First-principles data

spinel cadmium aluminate by HSE06@PBE => calculated widest gap near the Fermi level 4.228 eV, calculated gap between filled and empty levels 4.228 eV
InGaN2 (P3m1) by HSE06@PBE => calculated widest gap near the Fermi level 1.380 eV, calculated gap between filled and empty levels 1.380 eV; vs experiment: In0.5Ga0.5N (alloy, wurtzite, P63mc): band gap = 1.75 eV (film, 295 K, optical absorption)
BiSbTe3, two-dimensional structure by HSEsol => calculated widest gap near the Fermi level 1.179 eV, calculated gap between filled and empty levels 1.179 eV
ordered In0.4Al0.6Sb (P1), neutral indium-on-aluminum antisite (site 1 of 3), periodic cell with 30 atoms by HSEsol => calculated widest gap near the Fermi level 0.961 eV, calculated gap between filled and empty levels 0.961 eV
In2Ga2S2TeSe (P31m), neutral Ga vacancy (site 4 of 4), 24-atom cell by PBE+D3(BJ) => calculated widest gap near the Fermi level 0.940 eV, calculated gap between filled and empty levels 0.000 eV
K3B2Nb3O12 (P31m) by HSE06@PBE => calculated widest gap near the Fermi level 4.388 eV, calculated gap between filled and empty levels 4.388 eV
magnesium orthosilicate (I4_1/amd), gallium at the silicon position, substituted fraction x = 1/4 by PBE0 => calculated widest gap near the Fermi level 5.615 eV, calculated gap between filled and empty levels 0.000 eV, net spin moment of the cell 1 μB, largest spin moment on one atom 0.202 μB; vs experiment: undoped Mg2SiO4 (forsterite, Pnma): band gap = 7.8 eV
In2Al5P6As (Cm), neutral aluminum vacancy (site 5 of 5), periodic cell with 42 atoms by PBE (remark: doubtful: the moment doesn't fit the electron count, so bands are partly filled on this k-mesh) => calculated widest gap near the Fermi level 0.684 eV, calculated gap between filled and empty levels 0.000 eV